Compound  Space group  System  Functional  Remark  Result  expt.
Zn₂Au₂YSr  #164  -  PET-OMat-S (machine-learned potential)  without LO-TO splitting  highest Γ-point phonon frequency 166 cm-1  -
Au₂MoNb₂  #139  -  optB88-vdW  -  electronic DOS in a window of about ±0.2 eV centered on the Fermi energy 0.552 states/eV per atom  -
Ruddlesden-Popper ZrBa₂O₄  #139  at p = 6 GPa  DFT-PBEsol  -  calculated E_gap 3.0 eV  -
ordered SbSeBr₀.₂₅Cl₀.₇₅  #156  -  rVV10  -  elastic stiffness coefficient c33 31.95 GPa; elastic stiffness coefficient c44 12.09 GPa; highest zone-center phonon frequency of the computed cell 207.2 cm-1; energy of mixing ΔE_mix (reference states: SbSeCl and SbSeBr, both in space group P3m1) 1.378 meV atom⁻¹; polycrystalline Poisson's ratio ν (Hill average) 0.278  -
ZnIr₂Y₃  #123  -  DFT (r2SCAN)  -  electron mean free path at 300 K 11.06 nm  -
ordered In₀.₅Al₀.₅As₀.₂₅Sb₀.₇₅  #25  -  DFT (LDA)  without LO-TO splitting  highest Γ-point phonon frequency 332 cm-1  -
Mo₂VHf₂  #166  -  PET-OMAD-S (machine-learned potential)  -  lowest ω_opt(Γ) (< 0 if imaginary) 121.6 cm-1  -
LiCuIn2Te4  I-4  -  DFT (r2SCAN)  -  highest zone-center phonon frequency of the computed cell 336.4 cm-1; energy of mixing ΔE_mix (reference states: CuInTe₂ and LiInTe₂, both in space group I4̄2d) 6.125 meV atom⁻¹  -
RbYSTe  R3m  on the lattice of CsYSTe  DFT-PBEsol  without LO-TO splitting  highest Γ-point phonon frequency 228 cm-1  -
InAg₂Ni  #139  -  MACE-MPA-0 (machine-learned potential)  -  arithmetic mean of the Voigt and Reuss shear moduli 19.71 GPa; E_VRH 55.44 GPa; elastic stiffness coefficient c11 116.5 GPa; elastic stiffness coefficient c12 113.9 GPa; elastic stiffness coefficient c13 77.70 GPa; elastic stiffness coefficient c33 123.3 GPa  -
ordered Ti₀.₂Zr₀.₈  #166  -  MACE-MPA-0 (machine-learned potential)  without LO-TO splitting  highest Γ-point phonon frequency 123 cm-1  -
TaNiO₄  #119  -  DFT (r2SCAN)  doubtful: a missing or small moment may come from starting with too little spin, or none  ΔEf -2.1 eV per atom  -
Mo3Al5  Cmmm  -  GAM  without LO-TO splitting  highest Γ-point phonon frequency 417 cm-1  -
Ag₅Zn₃Y₂Ba₂  #1  -  hybrid DFT (HSE06)  -  ΔEf -0.2 eV per atom  -
Au₃PdTi₂  #99  -  hybrid DFT (HSE06)  -  ΔEf -0.6 eV per atom  -
TlLuSe₂  #166  -  DFT (LDA)  -  volume 26 Å^3/atom  -
ordered BaTeSe₀.₅S₁.₅  #42  -  hybrid DFT (HSE06)  -  calculated E_gap 0.0 eV  -
ordered In₀.₅Ga₀.₅As₀.₂₅Sb₀.₂₅P₀.₅  #6  at p = 0.5 GPa  HISS  -  calculated lowest direct bandgap 1.082 eV  -
MgS  P42/mnm  at 2 GPa  optB88-vdW  -  volume 23 Å^3/atom  MgS (Fm-3m) at ambient pressure: volume 17.61 Å³/atom (diffraction)
hafnium disilicide  #181  at the lattice parameters of TaSi₂  DFT-PBEsol  -  electronic DOS in a window of about ±0.2 eV centered on the Fermi energy 0.339 states/eV per atom  -
VRb₂Br₄I₂  #12  -  DFT-PBEsol  -  ΔEf -1.3 eV per atom  -
ordered Zn₀.₅Hg₀.₅S  #31  -  AM05  -  volume 23 Å^3/atom  -
vanadium digermanide  #139  sheared by +5.4% between the [001] and [110] axes  DFT-PBEsol  -  lowest ω_opt(Γ) (< 0 if imaginary) 171.6 cm-1  -
AuNi₄Hf  #216  -  BLYP  -  ΔEf -0.4 eV per atom  -
Al₂Co₂Si  #164  -  hybrid DFT (HSE06)  -  volume 12 Å^3/atom  -
HfNiAs  P63/mmc  -  MS-PBEl  -  volume 15 Å^3/atom  -
Al₃Ir₄Ti  #139  -  DFT-PBEsol  -  calculated E_gap 0.0 eV  -
NiYP₂  #119  -  hybrid DFT (HSE06)  without LO-TO splitting  highest Γ-point phonon frequency 401 cm-1  -
Ni₂PdCo  #160  -1.2% isotropic strain within the (0001) plane  rMS-RPBEl  -  electronic DOS in a window of about ±0.2 eV centered on the Fermi energy 1.066 states/eV per atom; average Fermi velocity 3.328 10⁵ m/s; spin polarisation in the vicinity of the Fermi level -67.66 %; largest local spin magnetic moment μ_spin 1.957 μ_B  -
AlCdSiN₃  #4  -  DFT-PBEsol  without LO-TO splitting  highest Γ-point phonon frequency 892 cm-1  -
NbTiSi  #107  -  hybrid DFT (HSE06)  -  calculated E_gap 0.0 eV  -
Co₅AlTa₂  #21  +1.2% [100] uniaxial strain  EAM (force field)  -  lowest ω_opt(Γ) (< 0 if imaginary) 68.01 cm-1  -